Calculated properties

- ordered RbTe0.5S0.5 (P3, trigonal), substitutional bismuth impurity at the tellurium site (site 3 of 3), 1/9 substitution: DFT-PBE net spin magnetic moment per cell 1 μ_B, max. atomic spin moment m_s 0.150 μ_B
- polar orthorhombic HfO2 (Pca21, orthorhombic), neutral missing oxygen atom (3-fold site), O-rich environment, 24 atoms per supercell: DFT-PBEsol E_form 6.46 eV
- Ag3Au(0001) slab (P63/mmc, hexagonal), film 4.8 angstroms in thickness: PET-OMat-S (machine-learned potential) γ_surf 0.71 J m-2
- V2NbAs (Ama2, orthorhombic): DFT-PBEsol volumetric mass density 7.962 g/cm^3, mean nearest-neighbour distance 2.468 angstrom, cell parameter a 4.814 angstrom, unit-cell edge length b 6.833 angstrom, lattice parameter c 6.841 angstrom, average distance d_avg from V to the 14 nearest atoms 2.803 angstrom
- Bi3Sb3Se5S4, sheet: DFT-PBE mean nearest-neighbour distance 2.756 angstrom, thickness d from the bottommost to the topmost atom 6.919 angstrom, cell parameter a 7.030 angstrom, unit-cell edge length b 7.036 angstrom, average distance d_avg from S to the 3 nearest atoms 2.828 angstrom, average distance d_avg from Se to the 3 nearest atoms 2.878 angstrom
- corundum (Al2O3): DFT-r2SCAN theoretical direct band gap 6.758 eV; vs measured: band gap 8.8 eV
- InBiBr6, isolated sheet, biaxial strain ε_∥ = +2.4%: DFT-PBEsol cell parameter a 7.176 angstrom, thickness d from the bottommost to the topmost atom 3.155 angstrom
- Al8P3As2Sb3 (P3m1, trigonal), neutral aluminum antisite on the phosphorus site (site 3 of 3), supercell size: 48 atoms, reference: pure elements: DFT-PBE E_form 3.52 eV
- TiGeO4 (Cmmm), (010) surface, 9.8 Å film: HSEsol theoretical band gap 2.26 eV
- rock-salt LaP(001) slab (Fm-3m, cubic), film 12.0 angstroms in thickness: DFT-PBEsol (remark: doubtful) electronic DOS in a window of about ±0.2 eV centered on the Fermi energy 0.056 states/eV per atom
- ZrC, (110)-oriented slab, thickness ≈ 8 Å, Hf substituted for the outermost Zr: DFT-PBE vacuum work function 3.69 eV
- NbTa2CN2(010) slab (Amm2, orthorhombic), film 9.2 angstroms in thickness: DFT-PBE vacuum work function 4.52 eV
- Sn4Ge3(110) slab (C2/m, monoclinic), film 8.0 angstroms in thickness: SCAN vacuum work function 4.29 eV
- ordered Si0.5Sn0.5(010) slab (Imm2, orthorhombic), hydrogen-terminated film, 3.7 Å thick: DFT-PBE surface formation energy with respect to the bulk and H2 molecules 0.187 J m-2
- ordered Mg0.625Zn0.375O (I4/mmm, tetragonal): HSE06@PBE theoretical band gap 3.94 eV
- Al6Se5S (Cm, monoclinic), neutral selenium interstitial, supercell size: 36 atoms, reference: pure elements: MACE-MPA-0+D3(BJ) (machine-learned potential) E_form -0.38 eV
- rock-salt PbSe(110) slab, film 11.0 angstroms in thickness: DFT-PBE theoretical band gap 0.15 eV; vs measured: bulk PbSe (cubic, Fm-3m): band gap 0.28 eV (298 K)
- Hf4PbSrBa2O12 (I4/mmm, tetragonal): SevenNet-l3i5 (machine-learned potential) volume 14.6 Å³ per atom
- Ca2SrF6(100) slab (I4/mmm, tetragonal), film 7.8 angstroms in thickness: HSE06@PBE theoretical band gap 7.64 eV
- Zr2GeSi3N8 (Pm, monoclinic): DFT-PBEsol frequency of the highest optical mode at Γ in the computed cell 995.9 cm-1
- ordered PbS0.5Se0.5(11-20) slab (R-3m, rhombohedral), film 6.5 angstroms in thickness: DFT-PBE vacuum work function 4.33 eV
- TiZr2HfO8 (I-4, tetragonal), neutral zirconium interstitial, calculated in a cell of 24 atoms: AM05 theoretical maximum gap around the Fermi energy 2.058 eV, theoretical HOMO-LUMO gap 0.316 eV
- ordered Ga0.75Al0.25As (Pmm2, orthorhombic): HSE06@PBE theoretical maximum gap around the Fermi energy 1.473 eV, theoretical HOMO-LUMO gap 1.473 eV; vs measured: Ga0.75Al0.25As (alloy, F-43m): band gap 1.81 eV (film, 300 K, direct, reflectivity)
- Sn2S2SeTe (P1, triclinic), neutral selenium antisite on the tin site (site 3 of 4), supercell size: 24 atoms, reference: pure elements: vdW-DF2 (remark: doubtful: it includes the strain energy of another functional's geometry) E_form 1.31 eV
- W4S7Te (P3m1), neutral S vacancy (site 3 of 7), 36-atom cell, from the pure elements: rev-vdW-DF2 (remark: doubtful: it includes the strain energy of another functional's geometry) E_form 3.61 eV
- SbOBr3 (C2/m, monoclinic), neutral antimony interstitial, calculated in a cell of 30 atoms: rVV10 largest host-atom relaxation distance 0.332 angstrom
- WC-type NbN(11-20) slab, film 8.9 angstroms in thickness: DFT-PBE vacuum work function 4.08 eV; vs measured: NbN (phase not stated): work function 3.92 eV
- SnZnAsP(010) slab (Cc, monoclinic), film 4.1 angstroms in thickness: DFT-PBEsol theoretical direct band gap 1.313 eV
- Ge3Si2C (Imm2, orthorhombic): PET-MAD-S 1.6 (machine-learned potential) lowest zone-center optical phonon frequency (negative if imaginary) 116.4 cm-1
- Ga3PO7 (R3m, rhombohedral): DFT-PBE theoretical maximum gap around the Fermi energy 3.515 eV, theoretical HOMO-LUMO gap 3.515 eV
- NiPd(100) slab (C2/m, monoclinic), film 13.0 angstroms in thickness: DFT-PBE electronic DOS in a window of about ±0.2 eV centered on the Fermi energy 1.652 states/eV per atom, spin polarisation of the electronic states near the Fermi level -81.26 %, max. atomic spin moment m_s 0.922 μ_B
- AlInPSb(11-20) slab (R3m, rhombohedral), film 4.2 angstroms in thickness: DFT-r2SCAN ionization potential (IP) 5.58 eV